MnNi (P4/mmm): theory against experiment

Lattice constant c. Calculations give 3.566 Å with vdW-DF3-opt2, 3.593 Å with revPBE, 3.56 Å with PBE+D3, 3.568 Å with rev-vdW-DF2, 3.653 Å with vdW-DF2, 3.532 Å with revTPSS, 3.579 Å with BEEF-vdW, 3.549 Å with AM05, 3.564 Å with optB86b-vdW, 3.627 Å with BLYP, 3.534 Å with LDA, 3.569 Å with PBEsol, 3.519 Å with MS2 and 3.583 Å with PBE. Measurements give 3.55 Å (L1_0, small primitive tetragonal cell).

Lattice constant a. Calculations give 2.522 Å with revTPSS, 2.526 Å with rev-vdW-DF2, 2.603 Å with RPBE, 2.438 Å with LDA, 2.534 Å with OFR2, 2.589 Å with revPBE, 2.598 Å with BLYP, 2.555 Å with PBE, 2.516 Å with revPBE+D3, 2.519 Å with PBE+D3, 2.478 Å with PBEsol, 2.52 Å with vdW-DF3-opt2, 2.525 Å with optB86b-vdW and 2.491 Å with AM05. Measurements give 2.6 Å (L1_0, small primitive tetragonal cell) and 2.61 Å (diffraction).

Volume. Calculations give 11.32 Å³/atom with OFR2, 13.36 Å³/atom with B3LYP, 11.32 Å³/atom with vdW-DF3-opt2, 12.94 Å³/atom with PBE0, 10.97 Å³/atom with PBEsol, 11.01 Å³/atom with AM05, 12.68 Å³/atom with r²SCANh, 12.96 Å³/atom with HSE06, 11.7 Å³/atom with PBE, 12.45 Å³/atom with r2SCAN, 13.25 Å³/atom with LAK, 10.37 Å³/atom with LDA, 11.58 Å³/atom with optB88-vdW and 11.7 Å³/atom with MEAM (force field). In the lab it is 11.89 Å³/atom (diffraction).